compound & symmetry & theory & V/N [Å³/atom] & observed \\
\hline
NaOCN (sodium cyanate) & R3m, #160 & DFT (r2SCAN) & 13.9 & volume = 13.93 Å³/atom (diffraction) \\